Simulation summary

Formula; Symmetry; System; experiment; Method; Remark; Result
amorphous In2O3 (a-In2O3); -; "In atom (bonded to 5 O and 1 H; to 6 O without the defect; 1.96 Å from the defect) at an O vacancy with one H 3.3 Å away (charge -1; as H on metal; the missing O was bonded to 3 In; the metals nearest to the vacant site are In at 1.4 Å, In at 1.9 Å, In at 2.3 Å, In at 3.1 Å and In at 3.8 Å)"; -; HSE06 on r2SCAN geometries; "such values missed their lab check, which had only other elements; a learned potential made the glass; metals trap two of the electrons, and in HSE06 such forms are almost never as stable as charge +1"; C_Q(¹¹⁵In) 310 MHz
SiCl2SiCl3 adsorbed on silicon-terminated IrSi(011) (lattice axes b < a < c) with a precoverage of 10.2 P per nm²; -; 1.57 nm² cell; -; optB88-vdW//rev-vdW-DF2; "the same calculation in rev-vdW-DF2 missed its lab check on clean surfaces; the surface itself rearranges; an adsorbed state may be short-lived"; "E_f [HCl(g)/SiH4(g)/H2(g) reference] -5.01 eV; change in adsorbate binding energy from the clean surface (positive = weakened, negative = strengthened) 0.84 eV"
amorphous HfO2 on monolayer WSe2; -; "O atom (bonded to 2 Hf at 1.92 to 2.00 Å with an angle of 102°; 3.3 Å from the defect's centre; 1.4 Å into the amorphous HfO2 from the interface) at an O vacancy with added H (charge +1; 1.9 Å into the amorphous HfO2 from the interface) in a stack"; -; r2SCAN ΔSCF on HSE06+D3(BJ) geometries; "atoms' shifts narrowly missed their lab check; one small model of the interface"; O 1s core-level shift (CLS) referenced to the same atom in the defect-free cell 0.14 eV
gaseous Ti(NHMe)(NMe2)3; -; name: tris(dimethylamido)(methylamido)titanium; -; G0W0@ωB97X-D3(BJ)//ωB97X-D3(BJ); not checked against measurements; "binding energy of the occupied level numbered 1 from the HOMO, degenerate sets counted once 7.9 eV; binding energy of the occupied level numbered 2 from the HOMO, degenerate sets counted once 8.2 eV; binding energy of the occupied level numbered 3 from the HOMO, degenerate sets counted once 8.7 eV; binding energy of the occupied level numbered 4 from the HOMO, degenerate sets counted once 10.8 eV; binding energy of the occupied level numbered 5 from the HOMO, degenerate sets counted once 10.9 eV; binding energy of the occupied level numbered 6 from the HOMO, degenerate sets counted once 11.2 eV"
gallium zinc oxide (amorphous, 1 Ga per 5 Zn); -; "O atom (bonded to 2 Ga and 2 Zn; 3.23 Å from the defect) at an O vacancy holding one H (charge -1; as H on metal; the missing O was bonded to 4 Zn; nearest metals Zn at 1.6 Å, Zn at 1.7 Å, Zn at 1.7 Å, Zn at 2.2 Å and Zn at 3.5 Å)"; -; HSE06 on r2SCAN geometries; "such values missed their lab check; a learned potential made the glass; metals trap two of the electrons, and in HSE06 such forms are almost never as stable as charge +1"; ¹⁷O quadrupolar coupling constant C_Q 2.51 MHz
H-passivated Ge(111) (one H per top Ge atom) in which 0.8 H/nm² have been swapped for Br; -; 1.25 nm² cell; -; RPBE//r2SCAN+rVV10; r2SCAN+rVV10 missed its lab check on level shifts; shift of the vacuum level from the unmodified surface, relative to the potential deep in the slab 0.28 eV
GaAs; -; fluorine in an interstitial position (F_i), charge +1; -; r2SCAN + T-matrix; "not checked against measurements; the defect's scattering is probably a little low; a charged defect's resonance can depend on the cell's size; rough, as an atom is too loosely held to be harmonic; its structure depends on the supercell's size"; lowest frequency of resonant phonon scattering, identified from phase shifts, sharp or broad 0.72 THz
orthorhombic (Pca2_1) Hf0.5Zr0.5O2(001) ferroelectric capacitor with Nb-terminated NbN(111) electrodes at zero bias; -; 8 cation planes thick, ordered alloy, rock-salt NbN strained to fit the film, abrupt single-domain model, polarization counted from cubic fluorite, polarized from bottom to top, with one O moved from the film's outermost layer into the electrode at the bottom interface, one per 79 Å², neutral cell; -; r2SCAN+rVV10; "not checked against measurements; an electrode reconstructed; the defect may be spread over several sites"; shortest O–N separation of the relocated O after relaxation 2.80 Å
α-cristobalite SiO2(101) with a single-silanol density of 4.9 × 10^14 cm⁻²; -; "etch step (*O)2(*S)SiF + HF(g) + NH3(g) → (*O)(*S)SiF2 + *OH + NH3(g) (HF breaking the Si-O back bond, with NH3 as the proton's relay; S in place of one of the site's O neighbours), 1.63 nm² cell"; -; ωB97M-V//r2SCAN+rVV10; "not checked against measurements; a proton is already shared or passed in the adsorbed state"; total binding energy of the two co-adsorbed molecules before reaction (negative if bound) -1.51 eV
V_O + F near the interface of a-HfO2 on a-SiO2; -; 2.7 Å into the amorphous HfO2 from interface 1; -; HISS; "one site in one model; a metastable level in HSE06; the glass itself may hold the carrier; includes a wider rearrangement of the stack; the same calculation in HSE06 missed its lab check"; thermodynamic transition level ε(0/-1) relative to the valence band maximum of amorphous HfO2 5.43 eV
β-Si3N4(0001) surface with 6.0 NH2 and 6.0 NH groups per nm²; -; "N atom (in a molecule with no bond to the surface; bonded to 2 C and Hf; one of 4 alike) of intact adsorbed Hf(NEt2)4, coverage 0.67 per nm²"; -; HSE06 ΔSCF on r2SCAN+rVV10 geometries; not checked against measurements; N 1s core-level shift (CLS) vs. N bonded to 2 C and Hf in gas-phase TDEAH -0.71 eV
orthorhombic TiSi2; #63; -; TiSi2 (Fddd): bulk modulus 148.9 GPa (single crystal, Hill average of Nakamura's measured elastic constants); r²SCAN; -; bulk modulus K 139 GPa
indium zinc oxide (amorphous, 1 In per 3 Zn); -; "Zn atom (bonded to 4 O; 3.12 Å from the defect) at an O vacancy (charge +2; the missing O was bonded to 1 In and 3 Zn; nearest metals Zn at 2.3 Å, Zn at 2.3 Å, Zn at 2.5 Å, In at 2.5 Å and Zn at 3.1 Å)"; -; r²SCAN; "such values missed their lab check; a learned potential made the glass; includes a lasting rearrangement of the glass"; "⁶⁷Zn NQCC (C_Q) -14.7 MHz; quadrupolar asymmetry 0.61"
a free-standing (100) film of 8 cation layers cut from rock salt (Fm-3m) AlN; -; 2×2 cell, with 3 H2O taken up on each face per 32 Å² cell; -; r2SCAN on r2SCAN+rVV10 geometries; "not checked against measurements; it may have no barrier to the lower form; sensitive to the arrangement of H; only metastable"; unsigned vacuum potential jump ΔV_vac between opposite faces 0.00 eV
tetragonal KNbO3(001) film (space group P4mm) between two short-circuited SrO-terminated SrMoO3(001) electrodes; -; 17 cation planes thick, ending in NbO2, cubic perovskite SrMoO3 strained to fit the film, started as one domain, polarity named as it started; -; r2SCAN+rVV10; "not checked against measurements; the film split into two opposed domains, so its polarization and field are only means"; out-of-plane strain ε33 at the film's midplane (reference: bulk at the same in-plane lattice) -1.0 %
hydrogenated amorphous silicon carbonitride (SiCN:H) with 21% H (modelled as Si46N32C26H28); -; one CH4 molecule, at one cell's bottleneck, in a ring of 9 Si, 4 C and 5 N atoms, centred 1.18 Å from the nearest atom of the undisturbed glass, closest contact H to H 1.65 Å; -; r2SCAN+rVV10; "not checked against measurements; the glass is a bond-switching model; for the intact gas, which may also react with the glass"; "permeation activation energy EP (maximum along the most favorable pathway through the glass, measured from the free gas) 2.90 eV; activation energy for diffusion, from the most stable site to the top of the easiest path through the glass 2.71 eV; permeation-barrier zero-point correction ΔE_ZPE 0.17 eV"
amorphous Ga-Zn oxide (Ga:Zn = 5:1); -; "Ga atom (with a share of the trapped electrons; neighbours O at 1.90, 1.95 and 1.96 Å; nearest metal Ga at 2.57 Å; 1.74 Å from the defect) at an O vacancy holding one H (charge -1; as H on metal; the missing O was bonded to 3 Ga; nearest metals Ga at 1.6 Å, Ga at 1.7 Å, Ga at 2.2 Å, Ga at 3.2 Å and Ga at 3.3 Å)"; -; LAK on r2SCAN geometries; "such values missed their lab check; a learned potential made the glass; metals trap two of the electrons"; "C_Q (e²qQ/h) of ⁷¹Ga -21.9 MHz; quadrupolar asymmetry 0.31"
Rh_Ti defect 5.1 Å beneath the Si/Ti-terminated (210) surface of TiSi; -; axes b < c < a; -; rev-vdW-DF2; this method missed its lab check on pure metals; substitutional formation energy E_form (Rh supplied by solid rhodium, Ti removed to solid titanium) 1.22 eV
cubic Si; #227; Co dopant on the Si lattice site at the Shockley partial with 30° between its line and Burgers vector, Burgers vector 1/6⟨112⟩, line along ⟨110⟩, glide plane (111), core structure: glide set, with its core atoms paired along the line, one defect per 15.4 Å of line; -; r²SCAN; -; "distance between Co and its closest neighboring atom at the core, charge -1 2.28 Å; Loewdin partial charge of the cobalt atom at the dislocation core, for overall defect charge -1 0.62 e; m_Hirshfeld(Co) at the dislocation core, q = -1 1.51 μ_B; distance of the lowest-energy site from the dislocation core centre, charge state -1 1.8 Å; Voronoi excess volume, before segregation, of its most favourable core site at charge -1 8.3 %"
cassiterite (SnO2); -; substitutional bismuth impurity at the tin site (Bi_Sn), net spin 0 μB at charge +1 and 1 μB at charge 0; -; r²SCAN; such energies were too low in their lab check; "E_opt (vertical), electron photoionization to the conduction band from charge 0 1.11 eV; Eem^vert (h⁺ capture, initial q = 0) 0.66 eV"
bare Rh(111); -; "band of the Rh-Si stretch of Si bonded to three C and Rh (mixed with the skeletal bend at Si bonded to three C and Rh; one mode per cell) at the reacting site after the step SiMe3(NMe2) → SiMe3* + NMe2*, 1.0 nm² cell"; -; r2SCAN+rVV10; "such values missed their lab check in r2SCAN+rVV10; the product may have lower forms"; "harmonic vibrational frequency 312 cm-1; ω_harm (D in place of H) 289 cm-1"
amorphous 4:1:1 indium-gallium-zinc oxide; -; "Ga atom (with a share of the trapped electrons; neighbours O at 1.87, 1.88 and 1.96 Å; nearest metal Zn at 2.49 Å; 1.74 Å from the defect) at an O vacancy (charge 0; the missing O was bonded to 2 In, 1 Ga and 1 Zn; nearest metals Zn at 1.7 Å, Ga at 1.7 Å, In at 2.4 Å, In at 2.4 Å and Ga at 3.3 Å)"; -; r²SCAN; a learned potential made the glass; number of s electrons gained within the atom's sphere on introducing the defect 0.08
tetragonal Al3Ru2; #139; vacancy-mediated silicon diffusion, on Al's site, paired with a vacancy of Al; -; r²SCAN; "not checked against measurements; activation energies built on it missed their lab check"; "migration barrier within the (001) plane 1.33 eV; upper bound on the migration barrier for three-dimensional diffusion 3.55 eV; energy of the highest solute–vacancy exchange transition state above the lowest-energy solute–vacancy pair 1.33 eV"
reaction Ir(MeCp)(chd)* → Ir(cyclo[C(CH2)CHCHCHCH])(chd)* + H* on Ir(211) precovered with 7.7 O per nm²; -; 1.82 nm² cell, chd: 1,3-cyclohexadiene; -; optB88-vdW//rev-vdW-DF2; the same calculation in rev-vdW-DF2 missed its lab check on clean surfaces' barriers; TS energy vs. gas-phase reactant -1.01 eV
Si-Si scission by OH⁻(aq) (Si model cluster: SiH(SiH3)F-SiH3); -; 3 further explicit waters, etchant at 1 mol/L, associative path; -; DLPNO-CCSD(T)/CBS//B3LYP-D4 plus ωB97M-V/SMD solvation; this method missed its lab check; first transition-state Gibbs energy referenced to infinitely separated reactants (silicon–oxygen bond formation and 2 hydrogen transfers, 25 °C) 39.2 kJ/mol
HfZrO4; Pc; Si on Hf's site next to a vacancy of O, on the O site with 2 Hf + 1 Zr neighbours at a mean 2.11 Å, net spin 1 μB at charge -1 and 0 μB at charge -2; -; HISS; "it has rearranged away from the named sites; this method missed its lab check"; "(-/2-) double acceptor level above the valence band 5.59 eV; (-/2-) double acceptor level below the conduction band 0.91 eV"
amorphous In-Ga oxide (In:Ga = 1:2); -; "Ga atom (bonded to 4 O; 3.36 Å from the defect) at interstitial H (charge -1; as a hydroxyl; nearest metals Ga at 2.4 Å, In at 2.8 Å, Ga at 2.9 Å, Ga at 3.1 Å and Ga at 3.4 Å)"; -; r²SCAN; "not checked against measurements; a learned potential made the glass; metals trap two of the electrons, and in HSE06 such forms are almost never as stable as charge +1; without the cell's charged background, about 0.2 eV higher per unit of positive charge; with the core hole its sign may differ"; "initial-state ΔBE(Ga 1s) vs. the Ga mean in the defect-free film 0.29 eV; initial-state Ga 1s core-level binding energy shift relative to the same atom in the defect-free structure -0.03 eV"
initially bare Cu(111), then modified (added N: 18.2 per nm²); -; recoil ejection of N from the surface, kick along the outward normal to the N atom, which has 4 N-Cu bonds to the surface and is outermost, 0.66 nm² cell at 0 K; -; RPBE on r2SCAN geometries; the same calculation in r2SCAN missed its lab check on differences between elements' cohesive energies; energy required to fully detach neutral N without re-optimisation of any atomic positions 5.13 eV
hydroxylated anatase TiO2(001) slab with 4.7 terminally bound OH per nm² of surface; -; "surface O atom (bonded to H and Ti, and to Zr of the adsorbate; 0.3 Å above the adsorbate-free surface's top heavy atom) beside the adsorbed product of the step O-H* + ZrCl4 → O-ZrCl3* + HCl, coverage 0.78 per nm²"; -; HSE06 ΔSCF on r2SCAN+rVV10 geometries; "its lab check passed, but had no case like this; the real surface's full reconstruction is left out; the product may have lower forms"; "O 1s binding energy (referenced to the vacuum level of the adsorbate-free surface, calibrated to one measured line) 537.64 eV; O 1s binding energy shift relative to the substrate peak 1.88 eV"
oxygen vacancy (V_O) in the vicinity of the GeO2/Ge(111) interface; -; 1.4 Å into the amorphous GeO2 from interface 1, at a site bonded to 2 Ge; -; HSE; "one site in one model; not converged with the cell's size; this method missed its lab check"; effective Hubbard correlation energy U of the defect at charge +1 -1.38 eV
complex of Ga(CH3)3 with atomic oxygen that precedes the gas-phase abstraction yielding Ga(CH2)(CH3)2 and OH; -; triplet; -; ωB97X-D3(BJ); -; "interatomic distance R(C-H) for the bond cleaved during the reaction 1.09 Å; MBO of the C–H bond that breaks in the reaction 0.96; oxygen–hydrogen distance for the bond that the reaction forms 3.09 Å; bond order (Mayer) of the O–H bond formed on going from reactants to products 0.00"
O vacancy defect near the interface of an amorphous Al2O3 film with a β-Ga2O3(-201) substrate; -; 3.4 Å into the amorphous Al2O3 from interface 1, at a site bonded to 3 Al; -; r²SCAN; "one site in one model; a metastable level in HSE06; the same calculation in HSE06 missed its lab check"; (+1/0) trap energy level above the β-Ga2O3 valence band (ET − EV) 2.86 eV